Sr2AlGeAs (P2_1/m) was studied in r²SCAN, where its hole effective mass (harmonic mean over directions) equals 0.209 m_e. SrTeV2O8 (C2/m) was studied in optB88-vdW, where its volume per atom equals 15.7 Å³/atom. Experimentally, SrTeV2O8 (P-1) has a volume of 14.86 Å³/atom (293 K, diffraction).